- VNiSi in F-43m: LDA density 5.882 g/cm³, mean distance to the nearest neighbour 2.329 Å, lattice constant a 5.378 Å, mean distance from the V site to its 4 nearest neighbours 2.329 Å
- CoCu2Al in R3m, No. 160: EAM (force field) volume 12.8 Å³ per atom
- SrFeNO2 in P4/mmm, No. 123, +2% (001) biaxial strain, out-of-plane dimension fixed: SevenNet-0 (machine-learned potential) energy relative to the unstrained cell 6.236 meV/atom, mean in-plane stress, positive in tension 4.332 GPa
- CdZn2O3 in P63mc, +2.4% uniaxial strain along [0001]: PBEsol volume 13.2 Å³ per atom
- fcc Sb in Fm-3m: PBEsol (remark: doubtful) mean Fermi velocity 14.01 10⁵ m/s
- cadmium thiogallate in Fd-3m, No. 227, +2.4% strain along the [001] axis, no transverse cell relaxation: MACE-MPA-0+D3(BJ) (machine-learned potential) energy relative to the unstrained cell 3.393 meV/atom, uniaxial stress, positive in tension 2.202 GPa
- Hf2Zr3N5 in C2/m, +3% shear strain between [001] and [010]: r²SCAN density of states within about 0.2 eV of the Fermi level 0.309 states/eV per atom
- Mg6Zn2CN in P4/mmm, No. 123, (100) biaxial strain, ε = -0.8%: PET-OMat-S (machine-learned potential) volume 16.2 Å³ per atom
- InAl2As2Sb in Imm2, No. 44, uniaxial strain ∥ [010]: +0.8%: PBEsol energy relative to the unstrained cell 0.435 meV/atom, uniaxial stress, positive in tension 0.704 GPa
- InAlP2 in P-4m2, No. 115, (001) biaxial strain, ε = -0.8%: PET-MAD-S 1.6 (machine-learned potential) (remark: without LO-TO splitting) highest zone-center phonon 412 cm⁻¹
- rutile titanium dioxide, (100) biaxial strain, ε = +3%: GFN1-xTB (tight binding) (remark: without LO-TO splitting) highest zone-center phonon 642 cm⁻¹; vs experimental value: unstrained TiO2 (P42/mnm): highest zone-centre phonon = 828 cm⁻¹ (300 K, polarised Raman)
- Zn3GeSe4, sheet: LDA formation energy 0.03 eV per atom
- CaF2-type nickel disilicide, (111) biaxial strain, ε = +1.5%: GFN1-xTB (tight binding) volume 15.1 Å³ per atom; vs experimental value: unstrained NiSi2 (Fm-3m): volume = 13.17 Å³/atom (diffraction)
- zincblende SnGe, +3% (001) biaxial strain, out-of-plane dimension fixed: PBEsol mean distance to the nearest neighbour 2.698 Å, shortest distance from Sn to its first shell of neighbours 2.698 Å, longest distance from Sn to its first shell of neighbours 2.698 Å
- In2GaP2As in P3m1, +3% biaxial strain in the (10-10) plane: GFN1-xTB (tight binding) volume 25.9 Å³ per atom
- SnGeSi2O8 in Immm, No. 71: PBEsol volume 9.3 Å³ per atom
- Ba3CdF8 in Pm-3m: HSE06@PBE calculated smallest direct gap 6.841 eV
- NbW2MoSe8 in P3m1, No. 156: PBE+D3(BJ) density 8.174 g/cm³, mean distance to the nearest neighbour 2.548 Å, lattice constant a 3.314 Å, lattice constant c 25.38 Å, mean distance from the Mo site to its 6 nearest neighbours 2.534 Å
- SnSi7C8 in R3m: PET-OMat-S+D3(BJ) (machine-learned potential) bulk modulus 200 GPa
- cubic cesium lead bromide: PBE electron effective mass 0.22 electron masses
- Ga2Al2N3As in P3m1, No. 156, lattice fixed to that of Ga2Al2N3P: SCAN density of states within about 0.2 eV of the Fermi level 0.130 states/eV per atom
- Fe2Co2Ni in R3m, No. 160, (0001) biaxial strain, ε = -4.5%: BLYP calculated band gap 0.00 eV
- HfZr2S6 in P-3m1, No. 164: MACE-MPA-0 (machine-learned potential) shear modulus (Hill average) 58.60 GPa, Young's modulus (Hill average) 142.9 GPa, elastic constant C11 272.5 GPa, elastic constant C12 50.16 GPa, elastic constant C13 7.94 GPa, elastic constant C33 140.6 GPa
- Hf2ZrTiO8 in P-42m, -1.5% biaxial strain in the (001) plane: PET-OMat-S (machine-learned potential) energy relative to the unstrained cell 6.390 meV/atom, mean in-plane stress, positive in tension -6.196 GPa
- Ti2CrN3 in C2/m, No. 12: PW91 magnetic moment 0.20 μB per atom
- silica in I41/amd, No. 141: HSEsol calculated smallest direct gap 8.889 eV; vs experimental value: SiO2 (P42/mnm): optical gap = 8.75 eV (single crystal, 290 K, optical absorption threshold)
- NiAs-type manganese selenide, (0001) biaxial strain, ε = -1%: PET-OMat-S (machine-learned potential) (remark: without LO-TO splitting) highest zone-center phonon 183 cm⁻¹
- SnWO5 in I4mm: PBEsol (remark: doubtful) electron effective mass 1.08 electron masses
- CoRh4Al5 in P4/m, No. 83: PBEsol density 7.869 g/cm³, mean distance to the nearest neighbour 2.523 Å, lattice constant a 6.579 Å, lattice constant c 2.952 Å, mean distance from the Co site to its 8 nearest neighbours 2.493 Å
- NaCl-type lanthanum monotelluride: LDA bulk modulus 67 GPa; vs experimental value: bulk modulus = 55 GPa
- MgCd3Te4 in Amm2, No. 38: WC volume 34.3 Å³ per atom
- CrNb3S6 in P6322, No. 182: r²SCAN magnetic moment 0.30 μB per atom; vs experimental value: saturation moment per atom = 0.268 μB (sqrt3 x sqrt3 Cr-intercalated 2H-NbS2, single crystal, 2 K, M(H) magnetometry)